First-principles data

Within r2SCAN+SOC, Zr3Sc6SO2 (C2/m) (+4.5% [001]/[010] shear strain) is found to have a computed bandgap of 0.00 eV.

C18H10Cl2O2S2 (P-1) was studied in HSE06+D3, where its cell length a equals 3.957 angstrom, its unit-cell edge length b equals 8.833 angstrom, its c equals 11.28 angstrom, its calculated density equals 1.669 g cm⁻³, its mean NN distance equals 1.264 angstrom and its minimum first-shell distance around O equals 1.224 angstrom. Experimentally, C18H10Cl2O2S2 (P-1) has a = 3.861, b = 8.825, c = 11.232 Å (single crystal, 130 K, single-crystal X-ray diffraction, on the paper's own axes).

MnBeTe2 (I-42d) was studied in PBEsol+U+SOC, where its computed lowest direct bandgap equals 1.861 eV.

In4IrSc5 (P4/mmm) was studied in SCAN+rVV10, where its D(E) averaged from about 0.2 eV below to about 0.2 eV above EF equals 0.777 states/eV per atom.